{"formula": "Al3 B5 N8", "sg": "#38", "xc": "r2SCAN+D3(BJ)", "lattice constant a [Å]": 2.665, "lattice constant b [Å]": 13.75, "lattice constant c [Å]": 9.486, "density [g/cm³]": 2.360, "mean distance to the nearest neighbour [Å]": 1.507, "shortest distance from B to its first shell of neighbours [Å]": 1.422}
{"formula": "ordered W₀.₅Mo₀.₅O₃", "sg": "#74", "case": "+3% (001) biaxial strain", "xc": "DFT-r2SCAN", "remark": "doubtful", "energy relative to the unstrained cell [meV/atom]": 33.33}
{"formula": "K4AgAuBi2", "sg": "C2/m", "case": "-1% biaxial strain in the (100) plane", "xc": "DFT-PBEsol", "calculated band gap [eV]": 0.97}
{"formula": "chalcopyrite copper gallium diselenide", "case": "at p = 3 GPa", "xc": "DFT-r2SCAN", "calculated band gap [eV]": 0.75, "measured": "CuGaSe2 (I-42d) at ambient pressure: band gap 1.7 eV (experimental value quoted from Samanta)"}
{"formula": "C1 In2 Te1", "sg": "#160", "case": "-2% (0001) biaxial strain", "xc": "DFT-PBEsol", "lattice constant a [Å]": 3.868, "lattice constant c [Å]": 21.89, "density [g/cm³]": 6.484, "mean distance to the nearest neighbour [Å]": 2.347, "shortest distance from In to its first shell of neighbours [Å]": 2.170, "longest distance from In to its first shell of neighbours [Å]": 2.262}
{"formula": "CdMn2SiO6", "sg": "P-3m1", "xc": "MACE-MPA-0 (machine-learned potential)", "remark": "not the ground state; without LO-TO splitting", "highest zone-center phonon [cm-1]": 666}
{"formula": "stishovite (SiO2)", "sg": "P42/mnm", "xc": "rigid-ion Morse (force field)", "remark": "doubtful", "energy relative to the C2/c structure [meV/atom]": 276.7}
{"formula": "Ir1 S4 Ta1", "sg": "#31", "xc": "HSE06@PBE", "remark": "doubtful: the step to a band edge, which was taken from another method's bands, may not hold here", "calculated band gap [eV]": 1.04}
{"formula": "Ge1 Ni1 Pt1 Si1", "sg": "#31", "case": "under biaxial strain of +2.4% in the (100) plane, other dimensions fixed", "xc": "PW91", "remark": "doubtful: the k-mesh, or the interpolation on it, may be too coarse", "density of states within about 0.2 eV of the Fermi level [states/eV per atom]": 0.337}
{"formula": "K4 P2 Zn1", "sg": "#166", "xc": "SevenNet-l3i5 (machine-learned potential)", "volume [Å³/atom]": 34.9, "measured": "volume 34.53 Å³/atom (diffraction)"}
{"formula": "Ga2Al2SnO8", "sg": "C2/m", "case": "-1% biaxial strain in the (100) plane", "xc": "PET-OMat-S (machine-learned potential)", "energy relative to the unstrained cell [meV/atom]": 2.257, "mean in-plane stress, positive in tension [GPa]": -3.130}
{"formula": "C1 N4 Ta4 W1", "sg": "#156", "xc": "DFT (LDA)", "calculated band gap [eV]": 0.00}
{"formula": "TiGeSiO6", "sg": "P2", "case": "-3% biaxial strain in the (001) plane", "xc": "DFT-r2SCAN", "longest distance from Si to its first shell of neighbours [Å]": 1.614, "strain normal to the (001) plane [%]": 3.456}
{"formula": "ordered Sn₀.₅Si₀.₅O₂", "sg": "#3", "case": "-2% (001) biaxial strain", "xc": "DFT-PBE", "volume [Å³/atom]": 15.1}
{"formula": "CsTiF3", "sg": "Pm-3m", "xc": "DFT-PBEsol", "lattice constant a [Å]": 4.265, "density [g/cm³]": 5.089, "mean distance to the nearest neighbour [Å]": 2.309}
{"formula": "Ga1 Ge2 V1", "sg": "#160", "case": "at p = 1 GPa", "xc": "DFT (LDA)", "calculated band gap [eV]": 0.00}